First-principles data

| formula | symmetry | case | theory | remark | result | expt. |
|---|---|---|---|---|---|---|
| Pt2Pd3Cu | P4/mmm, no. 123 | - | PBEsol | - | C33 261.1 GPa; C44 94.85 GPa; Voigt-Reuss-Hill Poisson ratio ν_VRH 0.363; longitudinal sound velocity vl (polycrystalline) 4.571 km/s; polycrystalline transverse sound velocity 2.120 km/s; elastic-constant Debye temperature TD 293.8 K | - |
| Ag2ZnGeTe4 | I-4, no. 82 | substitutional Bi impurity at the Te site (Bi_Te), 1 of 16 replaced | HSE06 | doubtful: it includes the strain energy of another functional's geometry | ΔE_sub 1.60 eV | - |
| Nb13W3 | Amm2 | - | r2SCAN | - | N(E) within ~0.4 eV of EF 1.135 states/eV per atom | - |
| (100)-oriented ordered InP0.6As0.4 surface | C2, no. 5 | film 9.4 angstroms in thickness | HSE06 | - | theoretical bandgap 1.42 eV | InP0.6As0.4 (alloy, F-43m): band gap 0.93 eV (film, 4 K, photoluminescence) |
| ordered Sr1.5Ca0.5YO3 | Cm, no. 8 | - | r2SCAN | - | mean Ca–neighbor distance (6 nearest neighbors) 2.457 angstrom; mean Sr–neighbor distance (6 nearest neighbors) 2.556 angstrom | - |
| AgIn8 | I4/mmm, no. 139 | - | HSE06 | - | N(E) within ~0.2 eV of EF 0.396 states/eV per atom | - |
| WCu4 | Pm, no. 6 | neutral O interstitial (O_i), 30-atom simulation cell | vdW-DF-cx | - | N(E) within ~0.4 eV of EF 0.499 states/eV per atom | - |
| Pd2Ni | C2/m, no. 12 | substitutional Co impurity at the Pd site (Co_Pd) (12-fold site), 1 of 24 replaced | PBEsol | - | unit cell dimension a 10.17 angstrom; b-axis length 2.701 angstrom; c lattice constant 6.031 angstrom; ⟨dNN⟩ (dopant site, 12-fold coordination) 2.646 angstrom; per-atom volume change ΔV/V0 -0.738 % | - |
| MgNbGa2 | P4/mmm, no. 123 | substitutional Al impurity at the Mg site (Al_Mg), 1 of 8 replaced | HSE06 | - | N(E) within ~0.4 eV of EF 0.403 states/eV per atom | - |
| MgV2O5 | Cmcm, no. 63 | - | PBEsol | - | average electron effective mass 2.31 m_e | - |
| Pd2GeO6 | C2/m, no. 12 | - | HLE16 | - | average high-frequency dielectric constant 7.372; static refractive index n(0) averaged over directions 2.715 | - |
| Rb2AgPS4 | P-1 | (100) surface, 11.5 Å film | PBEsol | - | VBM depth below vacuum 4.14 eV | - |
| (11-20)-oriented Ca2LaAg2Ge2 surface | R-3m, no. 166 | film 4.6 angstroms in thickness | PBEsol | - | N(E) within ~0.2 eV of EF 0.632 states/eV per atom | - |
| NbCoGe | Pnma | (100) surface, 9.4 Å film | r2SCAN | - | surface energy γ 2.72 J m-2 | - |
| Y2AuCuSi2 | P-6m2, no. 187 | substitutional Ni impurity at the Cu site (Ni_Cu), 1 of 4 replaced | PBEsol | - | N(E) within ~0.4 eV of EF 0.469 states/eV per atom | - |
| (001)-oriented Pb8Te surface | I4/mmm, no. 139 | film 7.5 angstroms in thickness | r2SCAN | - | surface energy γ 0.33 J m-2 | - |